Computed values

RhPt5 (space group P4/mmm), +4.5% equibiaxial strain in (001), other strain components zero by DFT-r2SCAN -> mean distance to the nearest neighbour 2.824 Å, shortest distance from Pt to its first shell of neighbours 2.785 Å, longest distance from Pt to its first shell of neighbours 2.893 Å
barium metasilicate (space group P2_12_12_1), (001) biaxial strain, ε = +1.2% by DFT-PBEsol -> onset of strong absorption (10 per μm) 5.933 eV, reflectance at 589 nm 8.382 %, refractive index at 589 nm 1.815, extinction coefficient at 589 nm 0.000, refractive index at 193 nm 2.368, extinction coefficient at 193 nm 0.381 [lab value: unstrained BaSiO3 (P212121): refractive index = 1.67]
In4GeS3 (space group I4/mmm), at 1 GPa by DFT-r2SCAN -> density of states within about 0.2 eV of the Fermi level 0.251 states/eV per atom
ZrAg3S4 (space group P-43m) by DFT-r2SCAN -> bulk modulus 25 GPa
Zr3VTa6Si8 (space group P1) by DFT-PBEsol -> density 9.466 g/cm³, mean distance to the nearest neighbour 2.532 Å, lattice constant a 6.615 Å, lattice constant b 6.776 Å, lattice constant c 6.781 Å, mean distance from the V site to its 7 nearest neighbours 2.745 Å
BeZnSeTe (space group I-4m2) by r2SCAN+D3(BJ) -> computed band gap 2.12 eV
molybdenum trioxide (space group P6_3) by PBE0 -> computed band gap 4.28 eV [lab value: MoO3 (Pnma): band gap = 2.9 eV (crystalline)]
RbFeGaF6 (space group P312), shear strain of +2.4% between the [0001] and [1-100] directions by PBE0 (remark: doubtful: the cells may differ in a second way, such as a distortion that only some of them made, so their differences needn't come from the stated change) -> computed band gap 4.35 eV
Fe3Ru2Pt4Ni3 (space group P2/m) by DFT-PBEsol (remark: not the ground state) -> magnetic moment 0.99 μB/atom
TlNiInF6 (space group P312) by DFT-r2SCAN -> bulk modulus 40 GPa
LaZn4 (space group Cmcm) by DFT-r2SCAN -> volume 19.3 Å³/atom [lab value: volume = 20.01 Å³/atom (296 K, diffraction)]
NbWCo10 (space group P312) by SevenNet-0 (machine-learned potential) -> formation energy -0.07 eV/atom